Crystal & Space group & Case & Method & Result & measured \\
\hline
CaH2GeO4 & I-42d & at 3 GPa & DFT (r2SCAN) & a-axis lattice constant 7.032 Å; cell parameter along the c axis 6.426 Å; volumetric mass density 3.736 g/cm^3; nearest-neighbor distance averaged over all atoms 1.422 Å; ΔV/V -2.818 % & - \\
PtCu2 & C2/m & +2% biaxial strain in the (001) plane & DFT (PBE) & a-axis lattice constant 11.64 Å; unit-cell parameter b 2.779 Å; cell parameter along the c axis 5.233 Å; volumetric mass density 13.08 g/cm^3; nearest-neighbor distance averaged over all atoms 2.578 Å; minimum first-shell distance around Cu 2.558 Å & - \\
BaCaHf2O6 & Pmm2 & at 6 GPa & DFT (PBEsol) & a-axis lattice constant 4.053 Å; unit-cell parameter b 5.741 Å; cell parameter along the c axis 5.798 Å; volumetric mass density 7.760 g/cm^3; nearest-neighbor distance averaged over all atoms 2.130 Å & - \\
TaMoN$_{2}$ & R-3m & - & DFT (PBE) & a-axis lattice constant 3.148 Å; cell parameter along the c axis 14.71 Å; volumetric mass density 12.03 g/cm^3; nearest-neighbor distance averaged over all atoms 2.183 Å & - \\
Au2In6Sn & P-3m1 & +2.4% biaxial strain in the (0001) plane & DFT (r2SCAN) & a-axis lattice constant 4.812 Å; cell parameter along the c axis 23.93 Å; volumetric mass density 8.313 g/cm^3; nearest-neighbor distance averaged over all atoms 2.886 Å; minimum first-shell distance around Sn 3.045 Å; (0001) out-of-plane strain -1.591 % & - \\
wurtzite InP & - & +4.5% [0001] uniaxial strain & DFT (PBE) & a-axis lattice constant 4.168 Å; cell parameter along the c axis 7.206 Å; volumetric mass density 4.465 g/cm^3; nearest-neighbor distance averaged over all atoms 2.588 Å; minimum first-shell distance around P 2.588 Å; largest P–ligand distance in the first coordination shell 2.652 Å & InP (P63mc): a = 4.142, c = 6.801 Å (nanostructure, X-ray diffraction); unstrained InP (F-43m): density = 4.79 g/cm³ (300 K) \\
ScAlO3 & Cm & -0.75% biaxial strain in the (100) plane & DFT (PBEsol) & a-axis lattice constant 12.62 Å; unit-cell parameter b 3.086 Å; cell parameter along the c axis 5.869 Å; volumetric mass density 3.605 g/cm^3; nearest-neighbor distance averaged over all atoms 1.863 Å; minimum first-shell distance around Al 1.798 Å & unstrained ScAlO3 (perovskite, Pnma): density = 4.28 g/cm³ \\
In$_{2}$Al$_{3}$P$_{5}$ & Imm2 & (100) biaxial strain, ε = -2% & DFT (PBEsol) & a-axis lattice constant 4.036 Å; unit-cell parameter b 19.52 Å; cell parameter along the c axis 5.508 Å; volumetric mass density 3.562 g/cm^3; nearest-neighbor distance averaged over all atoms 2.369 Å; minimum first-shell distance around P 2.326 Å & - \\
alpha-As & - & +2.4% [1-100] uniaxial strain & PBE+D3(BJ) & a-axis lattice constant 3.850 Å; cell parameter along the c axis 10.01 Å; volumetric mass density 5.906 g/cm^3; nearest-neighbor distance averaged over all atoms 2.533 Å; minimum first-shell distance around As 2.533 Å; largest As–ligand distance in the first coordination shell 2.579 Å & unstrained As (R-3m): a = 3.761, c = 10.541 Å (x-ray analysis); unstrained As (grey metallic (rhombohedral), R-3m): density = 5.72 g/cm³ \\
Ag$_{4}$CuNiSn$_{2}$ & Pm & (001) biaxial strain, ε = -1.2% & DFT (PBE) & a-axis lattice constant 5.008 Å; unit-cell parameter b 4.591 Å; cell parameter along the c axis 6.073 Å; volumetric mass density 9.409 g/cm^3; nearest-neighbor distance averaged over all atoms 2.801 Å; minimum first-shell distance around Ni 2.747 Å & - \\
Na$_{4}$Ti$_{3}$V$_{2}$O$_{12}$ & P-3 & - & PBE+U & a-axis lattice constant 5.374 Å; cell parameter along the c axis 9.614 Å & - \\
Mn$_{3}$SnO & P-4m2 & - & DFT (PBE) & a-axis lattice constant 4.036 Å; cell parameter along the c axis 4.479 Å; volumetric mass density 6.819 g/cm^3; nearest-neighbor distance averaged over all atoms 2.230 Å & - \\